Calculated properties

Q: What does GGA-PBEsol give for ordered Ru₂Ge₀.₅Si₀.₅ [P6̄m2] (pressurized to 6 GPa)?
A: The volume per atom is 13.1 A^3/atom.

Task: estimate the revPBE result for Cu2SSe [P3m1] (-3% biaxial strain in the (100) plane, other dimensions held).
Answer: DOS within ~0.4 eV of EF 0.336 states/eV per atom

Q: What does r²SCAN give for TaHfSi₂ [Cmmm]?
A: The average Fermi velocity is 5.325 10⁵ m/s.

Task: estimate the r²SCAN result for Zn₂CuNi [Pmmm].
Answer: DOS within ~0.2 eV of EF 0.377 states/eV per atom and average Fermi velocity 6.980 10⁵ m/s

Q: What does vdW-DF-cx give for MnV [Pm3̄m]?
A: The volume per atom is 11.5 A^3/atom.
Experimentally, it has a volume of 12.19 Å³/atom (diffraction).

Q: What does GGA-PBE give for ordered Sn₀.₅Ge₀.₅Se [Pmn2₁] (remark: doubtful: it includes the strain energy of another functional's geometry)?
A: The enthalpy of formation is -0.33 eV atom⁻¹.

Q: What does GGA-PBEsol give for spinel titanium(IV) sulfide?
A: The mass density is 3.351 g cm⁻³, the average nearest-neighbor distance is 2.405 Å, the cell length a is 9.612 Å and the average distance from the Ti site to its 6 nearest neighbors is 2.405 Å.
In experiments on TiS2 (P-3m1), the density is 3.21 g/cm³ (polycrystal).

Task: estimate the GGA-PBEsol result for CsLiTa2O6 [R3m].
Answer: volume per atom 13.2 A^3/atom

Q: What does GGA-PBEsol give for Ni₆PtMn [Fm3̄m] (+1.5% strain applied along the [001] axis)?
A: The magnetic moment per atom is 0.92 μB per atom.

Q: What does WC give for L12 PtFe₃ [Pm3̄m] (+2.4% (001) biaxial strain, out-of-plane dimension fixed)?
A: The DOS within ~0.2 eV of EF is 1.094 states/eV per atom, the average Fermi velocity is 3.137 10⁵ m/s, the spin polarization near the Fermi level is -65.21 % and the max. atomic spin moment ms is 2.808 μ_B.
In the lab, unstrained PtFe3 (ordered fcc, Pm-3m) shows an ordered moment of 2.7 μB (for Fe).

Q: What does r2SCAN+rVV10 give for Ni₃IrTi₄Si₄ [Pm]?
A: The DOS within ~0.4 eV of EF is 0.566 states/eV per atom.

Q: What does r²SCAN give for Ti₂NbHfO₈ [Pmmm] ((001) plane strained biaxially by -1.2%)?
A: The maximum first-shell bond length around oxygen is 2.049 Å and the lattice strain Δd/d0 of the (001) planes is 0.533 %.

Q: What does GGA-PBE give for Bi2IrCoO6 [P4mm]?
A: The mass density is 9.585 g cm⁻³, the average nearest-neighbor distance is 2.059 Å, the cell length a is 3.906 Å, the cell parameter along the c axis is 8.687 Å and the average distance from the Co site to its 6 nearest neighbors is 2.105 Å.

Q: What does r²SCAN give for Hf₃SrBa₂O₉ [Cmmm]?
A: The enthalpy of formation is -3.64 eV atom⁻¹.

Task: estimate the GGA-PBEsol result for GaCuSi₂O₆ [C2/c].
Answer: me* 0.63 m_e

Q: What does WC give for Ni₂WHf [Pmmm]?
A: The volume per atom is 14.0 A^3/atom.

Q: What does GGA-PBEsol give for a two-dimensional (2D) nanosheet of ordered HfSe₀.₇₅S₁.₂₅ (in-plane εxx = εyy = -2.4%)?
A: The average nearest-neighbor distance is 2.542 Å, the separation of the outermost nuclei along the surface normal is 3.320 Å, the smallest first-neighbour distance of selenium is 2.635 Å and the maximum first-shell bond length around selenium is 2.648 Å.

Q: What does r²SCAN give for palmierite-type strontium orthovanadate (+1.2% strain applied along the [0001] axis)?
A: The ΔE vs. the undeformed cell is 1.009 meV per atom and the uniaxial stress σ (positive in tension) is 1.901 GPa.

Q: What does GGA-PBEsol give for Al₄P₃N [P4̄3m]?
A: The volume per atom is 17.4 A^3/atom.

Task: estimate the rev-vdW-DF2 result for 1T-niobium diselenide ((0001) plane strained biaxially by -2%).
Answer: DOS within ~0.2 eV of EF 0.554 states/eV per atom, average Fermi velocity 5.115 10⁵ m/s, ΔE vs. the undeformed cell 8.340 meV per atom and mean in-plane stress σ∥ (positive = tensile) -3.330 GPa

Task: estimate the r²SCAN result for Hf₂SrBaO₆ [Pmm2] ((100) plane strained biaxially by +1%) (remark: doubtful).
Answer: volume per atom 14.5 A^3/atom

Task: estimate the GGA-PBEsol result for In₂Cu [Amm2] (pressurized to 0.5 GPa).
Answer: volume per atom 21.3 A^3/atom

Task: estimate the MACE-MPA-0 (machine-learned potential) result for GePb₂O₆ [C222].
Answer: enthalpy of formation -0.98 eV atom⁻¹

Task: estimate the GGA-PBE result for β-zirconium molybdate ((010) plane strained biaxially by -3%).
Answer: maximum first-shell bond length around oxygen 2.390 Å and lattice strain Δd/d0 of the (010) planes 5.285 %